Computed values

Compound & Space group & System & Functional & Remark & Result & measured \\
\hline
YSAt & P2_1/m & - & PET-MAD-S 1.6 (machine-learned potential) & without LO-TO splitting & ω_max(Γ) 273 cm⁻¹ & - \\
wurtzite AlSb & P6_3mc & - & DD-PBE0 & - & calculated minimum direct band gap 1.401 eV & AlSb (F-43m): smallest direct gap 2.22 eV \\
Ni5As & Cmmm & - & rev-vdW-DF2 & - & magnetic moment 0.06 μB per atom & - \\
Hg4CdSe4Te & Imm2 & - & r²SCAN & - & volume per atom 30.6 Å³ per atom & - \\
D03 Fe3Ge & - & uniaxial strain ε = +2.4% along [111] & BEEF-vdW & - & density of states N(E) averaged over approximately EF ± 0.2 eV 0.865 states/eV per atom; mean carrier speed at the Fermi energy 3.241 10⁵ m/s; near-EF spin polarization -29.88 %; highest spin magnetic moment among all atomic sites 2.538 Bohr magnetons; E(ε) − E(0) 5.744 meV per atom; uniaxial stress (tension positive) 6.216 GPa & unstrained Fe3Ge (Pm-3m): ordered moment 2.2 μB (for Fe, magnetization and Mossbauer spectroscopy) \\
MgMoO4 & I41/amd & - & PET-OMat-S (machine-learned potential) & without LO-TO splitting & ω_max(Γ) 881 cm⁻¹ & - \\
AlB2-type ZrB2 & P6/mmm & under +4.5% shear between [0001] and [1-100] & r²SCAN & - & average nearest-neighbor distance ⟨dNN⟩ 2.050 angstrom; shortest B–X distance (X in the first shell) 1.828 angstrom; first-shell B bond distance (max.) 1.829 angstrom & - \\
MgNb2O6 & C2/m & - & GGA-PBEsol & - & volume per atom 12.3 Å³ per atom & MgNb2O6 (Pbcn): volume 11.31 Å³/atom (diffraction) \\
MnP-type NiSi & - & biaxial ε∥ = +2%, (100) plane & GGA-PBEsol & doubtful & E(ε) − E(0) 8.447 meV per atom & - \\
ScAlPAs & P3m1 & - & GGA-PBEsol & without LO-TO splitting & ω_max(Γ) 409 cm⁻¹ & - \\
3R-MoTe2 & - & biaxial ε∥ = +1.5%, (0001) plane & HSE06 & - & calculated E_gap 1.03 eV & unstrained MoTe2 (P63/mmc): band gap 1.0 eV (single crystal, resistivity versus temperature) \\
WSSe & R3m & +0.5% biaxial strain in the (0001) plane & BEEF-vdW & - & frequency of the lowest Γ-point optical mode (negative values denote imaginary frequencies) 194.1 cm⁻¹ & - \\
MgWF6 & Fm-3m & - & LDA & - & formation enthalpy -3.05 eV per atom & - \\
In4AlPSb4 & R3m & - & GGA-PBEsol & without LO-TO splitting & ω_max(Γ) 314 cm⁻¹ & - \\
MgZnSe2 & I-42d & - & GGA-PBEsol & - & stiffness matrix element C33 69.65 GPa; stiffness matrix element C44 29.14 GPa; Poisson's ratio (Voigt–Reuss–Hill average) 0.338; longitudinal wave velocity of the polycrystalline aggregate 4.403 km/s; transverse wave speed cT in a polycrystalline solid 2.179 km/s; ΘD (elastic) 251.7 K & - \\
B2NP & Pmc2_1 & -3.6% biaxial strain in (100), no Poisson relaxation & TASK & - & calculated minimum direct band gap 0.929 eV & - \\
Pb5Se4Te & R-3m & biaxial ε∥ = -2%, (0001) plane & GFN1-xTB (tight binding) & without LO-TO splitting & ω_max(Γ) 195 cm⁻¹ & - \\
InSbS4 & P2/m & uniaxial strain ε = -0.5% along [010] & r2SCAN+D3(BJ) & without LO-TO splitting & ω_max(Γ) 345 cm⁻¹ & - \\
Zn3Se2Te & P3m1 & - & r2SCAN+SOC & - & formation enthalpy -0.72 eV per atom & - \\
CdPbSnS3 & Pmn2_1 & - & r²SCAN & - & K0 41 GPa & - \\
HgMg3Se3Te & P3m1 & biaxial ε∥ = +2.4%, (11-20) plane & PBEsol+D3 & - & calculated E_gap 0.55 eV & - \\
BaSrN2Cl & P-1 & - & PET-OMAD-S (machine-learned potential) & - & formation enthalpy -1.29 eV per atom & - \\
Ga4PAs3 & Amm2 & - & r²SCAN & - & density ρ 5.023 g/cm3; average nearest-neighbor distance ⟨dNN⟩ 2.409 angstrom; a 3.970 angstrom; cell length b 7.938 angstrom; unit-cell parameter c 11.22 angstrom; mean bond length between the Ga site and its 4 nearest neighbours 2.430 angstrom & - \\
K2Ca2SbBi & P4mm & - & GGA-PBEsol & - & formation enthalpy -0.75 eV per atom & - \\
Ti3C2N & P-3m1 & uniaxial strain ε = +0.8% along [1-100] & GGA-PBEsol & without LO-TO splitting & ω_max(Γ) 693 cm⁻¹ & - \\
Au5Zn & P2/m & - & HSE06 & - & density of states N(E) averaged over approximately EF ± 0.4 eV 0.235 states/eV per atom & - \\
Zr4NiGe & I422 & - & GGA-PBEsol & - & ab-plane ρ × λ 16.44 10⁻¹⁶ Ω m²; c-axis resistivity–mean free path product 12.95 10⁻¹⁶ Ω m²; Poisson's ratio (Voigt–Reuss–Hill average) 0.387; longitudinal wave velocity of the polycrystalline aggregate 4.734 km/s; transverse wave speed cT in a polycrystalline solid 2.035 km/s; ΘD (elastic) 258.3 K & - \\
β-V2O5 & - & biaxial ε∥ = +1.2%, (001) plane & rVV10 & - & calculated minimum direct band gap 1.714 eV & unstrained V2O5 (Pmmn): smallest direct gap 2.3 eV (powder, diffuse reflectance) \\
Si5Sn & I-4m2 & - & vdW-DF3-opt2 & - & calculated minimum direct band gap 0.300 eV & - \\
ScSbSe & P4/nmm & uniaxial strain ε = +1.5% along [001] & r²SCAN & - & a 3.845 angstrom; unit-cell parameter c 9.997 angstrom; density ρ 5.521 g/cm3; average nearest-neighbor distance ⟨dNN⟩ 2.804 angstrom; shortest Sb–X distance (X in the first shell) 2.970 angstrom; first-shell Sb bond distance (max.) 3.086 angstrom & - \\
D022 VAl3 & - & uniaxial strain ε = +1.6% along [100] & LDA & - & density of states N(E) averaged over approximately EF ± 0.2 eV 0.252 states/eV per atom; mean carrier speed at the Fermi energy 2.003 10⁵ m/s; E(ε) − E(0) 2.210 meV per atom; uniaxial stress (tension positive) 3.153 GPa & - \\
MgCd2S3 & P-3m1 & - & GGA-PBEsol & - & polycrystalline shear modulus in the Voigt-Reuss-Hill approximation 41.53 GPa; Young's modulus E in the Hill approximation 106.6 GPa; stiffness matrix element C11 137.3 GPa; stiffness matrix element C12 52.44 GPa; stiffness matrix element C13 56.09 GPa & - \\